{"formula": "PtAgAu2", "sg": "P2/m", "xc": "EAM (force field)", "cell volume per atom [Å³ per atom]": 16.3}
{"formula": "beta-Cu2P2O7", "sg": "C2/m", "case": "at 3 GPa", "lab value": "Cu2P2O7 (C2/m) at ambient pressure: volume = 10.91 Å³/atom (diffraction)", "xc": "SevenNet-l3i5 (machine-learned potential)", "cell volume per atom [Å³ per atom]": 11.1}
{"formula": "monoclinic Fe3Mo5Zr4", "sg": "No. 12", "case": "+2% uniaxial strain along [010]", "xc": "EAM (force field)", "cell volume per atom [Å³ per atom]": 16.6}
{"formula": "orthorhombic TaCuS3", "sg": "No. 62", "case": "+1.5% biaxial strain in the (001) plane", "lab value": "unstrained TaCuS3 (Pnma): volume = 19.80 Å³/atom (diffraction)", "xc": "MACE-MPA-0 (machine-learned potential)", "cell volume per atom [Å³ per atom]": 21.0}